Computed values

With r2SCAN+rVV10, we obtain for Hf2Ti3O10 in R-3m a V/N of 10 Å^3/atom.
With GGA-PBE, we obtain for wurtzite ZnTe in P63mc (+0.8% biaxial strain in the (0001) plane) an ε<sub>⊥</sub> (normal to the (0001) plane) of -0.395 %.
Calculations on InGaZnO<sub>4</sub> in #160 (+0.8% biaxial strain in the (0001) plane) with GGA-PBE yield an ε<sub>⊥</sub> (normal to the (0001) plane) of -0.760 %.
With GGA-PBE, we obtain for NdMn4Al8 in I4/mmm a cell length a of 8.921 Å and a lattice parameter c of 5.067 Å.
Calculations on ZnSnO<sub>3</sub> in #12 (+4.5% uniaxial strain along [001]) with HSE06@PBE yield a calculated lowest direct bandgap of 2.420 eV. Experiment gives unstrained ZnSnO3 (R-3) a band gap of 3.7 eV (powder, optical absorption).
With GGA-PBE, we obtain for Zr<sub>2</sub>Co<sub>21</sub>C<sub>6</sub> in #225 a V/N of 10 Å^3/atom.
With GGA-PBE, we obtain for Hf<sub>3</sub>Co<sub>2</sub>Si<sub>3</sub> in #63 a net spin moment of 0.1 μ_B/atom.
Calculations on WMo<sub>6</sub> in #69 with LAK yield a V/N of 16 Å^3/atom.
With HSEsol, we obtain for MoWO<sub>6</sub> in #99 a calculated band gap of 1.2 eV.
With MACE-MPA-0 (machine-learned potential), we obtain for CuIn in Pm-3m (on the lattice of AgIn) an elastic stiffness c11 of 16.99 GPa, an elastic stiffness c12 of 19.50 GPa and an elastic stiffness c44 of -4.12 GPa.
With MACE-MPA-0 (machine-learned potential), we obtain for MoGe in #198 (+1% biaxial strain in the (001) plane) a strain energy E<sub>s</sub> of 1.865 meV atom⁻¹ and an average in-plane normal stress (+ tensile, − compressive) of 1.898 GPa.
Calculations on Si in Pm-3m (at 10 GPa) with GGA-PBEsol yield a B<sub>0</sub> of 150 GPa. Experiment gives Si (diamond, Fd-3m) at ambient pressure a bulk modulus of 98 GPa.
With PBEsol+SOC, we obtain for zinc-blende SiGe a V/N of 21 Å^3/atom.
With LDA, we obtain for Al2NP in R3m a B<sub>0</sub> of 115 GPa.
Calculations on Zn3As2 in Pn-3m (at 1.5 GPa) with RPBE yield a V/N of 21 Å^3/atom. In the lab, Zn3As2 (Pn-3m) at ambient pressure shows a volume of 19.61 Å³/atom (diffraction).
Calculations on W<sub>2</sub>SSe<sub>3</sub> in #164 with PBE+D3(BJ) yield a density of 9.161 g/cm3, a mean distance to the closest neighbouring atom of 2.494 Å, a cell length a of 3.248 Å and a lattice parameter c of 25.27 Å.